DFT results

Formula	Case	experimental value	Method	Theoretical band gap [eV]
delafossite copper gallium oxide	ε_biax = -0.5% in the (10-10) plane	unstrained CuGaO2 (R-3m): band gap = 2.55 eV (powder, optical absorption)	evGW0@PBEsol	2.42